Computed values

## RuIr2 (space group P-3m1)
HSE12 results
computed band gap: 0.00 eV

## BaSrZn2O2S2 (space group P3m1)
MACE-MPA-0 (machine-learned potential) results
remark: without LO-TO splitting
highest zone-center phonon frequency: 604 cm-1

## ordered AgBr0.5I0.5 (space group P42cm)
r²SCAN+D3(BJ) results
formation energy: -0.40 eV/atom

## ordered K1.5Li1.5P (space group R-3m)
r2SCAN meta-GGA results
volume: 26.6 Å³/atom

## CsBrF2 (space group P63/mmc)
PBE0-1/3+SOC results
computed smallest direct gap: 6.391 eV
elastic constant C11: 16.83 GPa
elastic constant C12: 9.33 GPa
elastic constant C13: 9.90 GPa
elastic constant C33: 17.47 GPa
elastic constant C44: -0.25 GPa

## CdAlAsSe (space group R3m), -3% biaxial strain in the (0001) plane
DFT (PBEsol) results
energy relative to the unstrained cell: 16.97 meV/atom
mean in-plane stress, positive in tension: -3.691 GPa

## CaNiCuSi (space group P63mc)
WC results
remark: doubtful: it includes the strain energy of another functional's geometry
formation energy: -0.46 eV/atom

## Zr3Co (space group Cmcm), +2.25% shear strain between [010] and [001]
r2SCAN meta-GGA results
lowest optical phonon at the zone centre (negative if imaginary): 66.51 cm⁻¹

## ScGaAlN3 (space group Imm2)
LAK results
computed band gap: 2.34 eV

## RbAg3Te2 (space group P-3m1), +0.8% biaxial strain in the (0001) plane
DFT-LDA results
remark: doubtful: it relaxed to a cell whose proportions differ from the given one's by over 8%
volume: 31.1 Å³/atom
measured: unstrained RbAg3Te2 (C2/m): volume 28.47 Å³/atom (diffraction)

## FeB-type MnB, -2% biaxial strain in the (100) plane
r²SCAN+rVV10 results
density of states within about 0.2 eV of the Fermi level: 0.225 states/eV per atom
spin polarisation near the Fermi level: -14.12 %
largest spin moment on one atom: 2.208 μB

## GaAlB2As4 (space group Pm)
HSE06 hybrid DFT results
formation energy: -0.08 eV/atom

## Ti2VSi3 (space group Amm2), +0.8% biaxial strain in the (100) plane
WC results
density of states within about 0.2 eV of the Fermi level: 0.679 states/eV per atom

## Sr3Co2O6 (space group I4/mmm)
BEEF-vdW results
density of states within about 0.4 eV of the Fermi level: 0.692 states/eV per atom
spin polarisation near the Fermi level: -52.29 %
largest spin moment on one atom: 1.966 μB

## Hf2WAu (space group P4/mmm)
DFT (PBEsol) results
remark: without LO-TO splitting
highest zone-center phonon frequency: 165 cm-1

## δ′-NbN (space group P63/mmc)
r2SCAN meta-GGA results
lowest optical phonon at the zone centre (negative if imaginary): 175.1 cm⁻¹